{"formula": "Sc₂SnSb", "sg": "Cmcm", "xc": "r2SCAN", "ratio of the DOS at E_F to the average DOS on the emptier side": 0.87, "average electronic DOS on the emptier side of E_F [per eV per atom]": 0.43}
{"formula": "Cd₃Ga₂Te₆", "sg": "C2", "xc": "HSE06", "calculated E_g^dir [eV]": 1.50}
{"formula": "Pb₆S₅", "sg": "C2/m", "xc": "rev-vdW-DF2", "formation energy from the elements [eV per atom]": -0.46}
{"formula": "MnCo₅Ga₂", "sg": "I4/mmm", "xc": "r2SCAN", "net spin moment [Bohr magnetons per atom]": 1.31}
{"formula": "Cu2Sb-type manganese aluminum germanide", "xc": "PBEsol+DMFT at 600 K with a fixed double counting, paramagnetic", "gap in the paramagnetic DMFT spectral function [eV]": 0.0, "maximum DMFT instantaneous local moment √⟨m_z²⟩ [Bohr magnetons]": 2.71, "long-time local moment from DMFT [Bohr magnetons]": 2.15, "measured": "band gap 0 eV (metallic, no gap)"}
{"formula": "Ni₂RhP", "sg": "I4̄", "case": "(1 0 0) facet", "xc": "r2SCAN", "surface energy [J/m^2]": 1.91}
{"formula": "Mn3Ga2O8", "sg": "C2/m", "xc": "r2SCAN", "rigidity modulus [GPa]": 72, "elastic modulus [GPa]": 189}
{"formula": "VPt4", "sg": "Cmmm", "xc": "r2SCAN", "formation energy from the elements [eV per atom]": -0.44}
{"formula": "Cs₂VF₆", "sg": "Cmcm", "xc": "r2SCAN+U", "cell volume per atom [A^3/atom]": 18.3}
{"formula": "Ni2TiIn", "sg": "Fm-3m", "xc": "revTPSS", "density [g/cm^3]": 8.48, "density of states at the Fermi level [per eV per atom]": 0.89}
{"formula": "Li2SO4·H2O", "sg": "P21", "case": "(10-1) surface", "xc": "r2SCAN+rVV10", "surface energy [J/m^2]": 0.42}
{"formula": "SrMn₄O₈", "sg": "P2₁/c", "xc": "HSE06", "formation energy from the elements [eV per atom]": -2.02}
{"formula": "Ti₄CrC₄", "sg": "I4/m", "case": "u: 6.9, j: 0.3, double counting: fixed, bands: pbesol, kelvin: 600", "xc": "PBEsol+DMFT at 600 K with U = 6.9 eV, J = 0.3 eV and a fixed double counting", "share of the density of states projected onto magnetic ions at the poorer gap edge in dynamical mean-field theory (0 if there is no gap or a wide band sets it) [%]": 0.00}
{"formula": "zinc diselenide", "sg": "P4̄2₁m", "case": "light: sun, lifetime: 1, gap: HSE06, bands: semilocal", "xc": "a photovoltaic cell's simulation (drift-diffusion, with HSE06's gap and AMSET on r2SCAN's bands)", "solar cell efficiency [%]": 6.89, "open-circuit voltage (V_OC) in sunlight [V]": 1.13, "J_sc/P_in under sunlight [mA/W]": 73, "FF under sunlight [%]": 83}
{"formula": "vanadium oxydifluoride", "sg": "I4cm", "xc": "HSE06", "net spin moment [Bohr magnetons per atom]": 0.00}
{"formula": "CuVF6", "sg": "P-1", "xc": "DFT (HSE06)", "HSE06 generalized Kohn–Sham gap underlying the G₀W₀ calculation [eV]": 3.45}